Simulation summary

Within DFT-PBEsol, HgCd₃S₂Se₂ (P3m1) (biaxial ε∥ = +2%, (0001) plane) is found to have an energy relative to the unstrained cell of 5.435 meV/atom and a mean in-plane stress, positive in tension of 1.728 GPa.

Ir₂Cu (I4/mcm) was studied in PET-OMAD-S (machine-learned potential), where its volume equals 13 Å³/atom.

α-manganese monosulfide (pressurized to 12 GPa) was studied in DFT-PBE (remark: not the ground state), where its magnetic moment equals 1.9 μB/atom.

AuAg (P-6m2) was studied in DFT-r2SCAN (remark: doubtful: it includes the strain energy of another functional's geometry), where its energy relative to the CuPt type structure equals 2.76 meV/atom.

Within PET-OMat-S (machine-learned potential), Co₂RuSi₆ (P-3m1) is found to have a bulk modulus of 153 GPa.

Ga4GeTe7 (P-3m1) was studied in r²SCAN+rVV10, where its volume equals 27 Å³/atom.

Within PET-OMat-S (machine-learned potential), ZrNbTi₂Si₄ (Pmmm) (remark: without LO-TO splitting) is found to have a highest zone-center phonon of 385 cm-1.

lead sulphate (Pmn2₁) was studied in DFT-PBEsol, where its shear modulus (Hill average) equals 16.82 GPa and its Young's modulus (Hill average) equals 45.00 GPa.

Within GW (G0W0@PBE), rock-salt cesium fluoride is found to have a calculated band gap of 8.2 eV. When CsF (Fm-3m) is measured, the band gap is 10.0 eV.

In2SeS (Pm) (Pm order with 56% unlike pairs) was studied in r²SCAN+rVV10 (remark: doubtful: it includes the strain energy of another functional's geometry), where its energy relative to the Pm order with 50% unlike pairs equals -0.824 meV/atom.

beta-indium monoselenide (+1.5% equibiaxial strain in (0001), other strain components zero) was studied in r²SCAN+rVV10, where its calculated band gap equals 0.5 eV. Measurements on unstrained InSe (P63/mmc) find a band gap of 1.34 eV (single crystal, 17 K, optical absorption edge).

GaAlSb₂ (R3m) was studied in DFT-r2SCAN (remark: without LO-TO splitting), where its highest zone-center phonon equals 322 cm-1.

21R-silicon carbide (+1.5% uniaxial deformation along [0001]) was studied in SevenNet-0 (machine-learned potential), where its volume equals 11 Å³/atom. When unstrained SiC (P3m1) is measured, the volume is 10.33 Å³/atom (diffraction).

In₆P₅As (C222) (biaxial ε∥ = +2%, (001) plane) was studied in GFN1-xTB (tight binding), where its volume equals 27 Å³/atom.

Within DFT-PBEsol, TaNbC₂ (P-6m2) (pressurized to 5 GPa) is found to have a volume of 13 Å³/atom.

Within DFT-PBEsol, NbWCo4 (P-6m2) is found to have a volume of 12 Å³/atom.

CsBa₂PBr₂ (P-6m2) was studied in SevenNet-l3i5 (machine-learned potential) (remark: without LO-TO splitting), where its highest zone-center phonon equals 201 cm-1.

rhombohedral germanium monoselenide (R3m) (biaxial ε∥ = -1%, (0001) plane) was studied in DFT-PBEsol, where its volume equals 22 Å³/atom. Experimentally, unstrained GeSe (Pnma) has a volume of 22.91 Å³/atom (diffraction).

Within DFT-PBE, In3Al2P5 (R3m) (-1.2% biaxial strain in the (0001) plane) is found to have a hole mass (harmonic mean over directions) of 0.237 m_e, an energy relative to the unstrained cell of 3.271 meV/atom and a mean in-plane stress, positive in tension of -1.824 GPa.

Cr₃Co₄CuO₁₂ (Im-3) was studied in PBE+U, where its lattice constant a equals 7.199 Å.

CdPbSTe (R3m) was studied in PET-OMat-S (machine-learned potential), where its lowest optical phonon at the zone centre (negative if imaginary) equals 26.87 cm⁻¹.

nickel monosilicide (Fm-3m) was studied in DFT-PBE (remark: doubtful: it includes the strain energy of another functional's geometry), where its energy relative to the Pnma structure equals 518.5 meV/atom.

Within MACE-MPA-0 (machine-learned potential), Fe₃Rh₂Co₃Ga₂ (P4mm) is found to have a lowest optical phonon at the zone centre (negative if imaginary) of 77.22 cm⁻¹.

AuAsPF (P3m1) (using the AuSbPF cell parameters) was studied in optB88-vdW, where its density of states within about 0.2 eV of the Fermi level equals 0.654 states/eV per atom and its mean Fermi velocity equals 3.324 10⁵ m/s.

Within optB88-vdW, baddeleyite-type titania is found to have an electron effective mass of 2.00 m_e. Experimentally, TiO2 (anatase, I41/amd) has an electron mass of 1 m_e (approximate).

ZnSnO3 (R3c) (+3% biaxial strain in the (0001) plane, other dimensions held) was studied in DFT-PBE, where its mean distance to the nearest neighbour equals 2.076 Å, its shortest distance from Sn to its first shell of neighbours equals 2.119 Å and its longest distance from Sn to its first shell of neighbours equals 2.169 Å.

Within SevenNet-l3i5 (machine-learned potential), InCu3O2 (Pmma) is found to have a volume of 15 Å³/atom.

TiCu (P-6m2) (pressurized to 5 GPa) was studied in SCAN, where its density of states within about 0.2 eV of the Fermi level equals 0.958 states/eV per atom and its mean Fermi velocity equals 3.244 10⁵ m/s.

Within DFT-PBEsol, Fe₂PBi (P-6m2) is found to have a density of states within about 0.2 eV of the Fermi level of 1.262 states/eV per atom, a mean Fermi velocity of 1.960 10⁵ m/s, a spin polarisation near the Fermi level of -67.75 % and a largest spin moment on one atom of 1.160 μB.

CdZnSSe (P3m1) (biaxial ε∥ = -3%, (0001) plane) was studied in DFT-PBEsol (remark: doubtful: the gap is so narrow that the bands may be inverted), where its electron effective mass equals 0.07 m_e.

Ta₄CoNi₃Si₄ (Pm) was studied in MACE-MPA-0 (machine-learned potential), where its bulk modulus equals 247 GPa.

Within rev-vdW-DF2, CdGe₂SnO₅ (P3m1) is found to have a volume of 15 Å³/atom.